DFT results

monoclinic K3YSc2Se6 [C2/m] by r2SCAN+rVV10 -> Y-site Vzz 1.53 ×10²¹ V/m², asymmetry parameter of the electric field gradient at Y 0.07, Sc-site Vzz 0.156 ×10²¹ V/m², asymmetry parameter of the electric field gradient at Sc 0.21, abs(CQ) for Sc 0.830 MHz, highest ν_NQR(Sc) 0.177 MHz
MAB phase manganese aluminum boride [Cmmm] by r2SCAN -> volume per atom 9.6 Å³ per atom; vs experimental value: volume = 9.35 Å³/atom (diffraction)
hexagonal Zr4Ta3 [P6/mmm] by r2SCAN -> Ta-site Vzz -16.4 ×10²¹ V/m², asymmetry parameter of the electric field gradient at Ta 0.45, abs(CQ) for Ta 1257 MHz, highest ν_NQR(Ta) 264 MHz
monoclinic CsAuI2 [C2/m] by r2SCAN+rVV10 -> CBM effective mass 0.62 m0
Cs2Na3I5 [C2/m] by r2SCAN+rVV10 -> volume per atom 42.1 Å³ per atom
tetragonal Pd5SnTe [P4/mmm] by r2SCAN (remark: metallic, and in good metals electrons carry most of the heat) -> ratio of bulk modulus to shear modulus 5.35, longitudinal wave speed cL 4.03 km s⁻¹, vt 1.56 km s⁻¹, mean acoustic wave velocity 1.77 km s⁻¹, θ_Debye 202 K, minimum lattice thermal conductivity κ_min 0.59 W/(m K)
orthorhombic TaNiVS4 [Imma] by r2SCAN -> mean Bader charge on nickel atoms 0.58 e, mean Bader charge on tantalum atoms 2.04 e, mean Bader charge on vanadium atoms 1.44 e, mean Bader charge on sulfur atoms -1.01 e
RbKGa3 [I4/mmm] by r2SCAN shifted to the HSE06 gap -> refractive index extrapolated to infinite wavelength 3.96, optical dielectric constant 15.7, index of refraction n for 589 nm light 4.33, birefringence in the long-wavelength limit 0.322, birefringence (λ = 589 nm) 0.849, threshold energy for direct absorption of 1 per micrometer 0.86 eV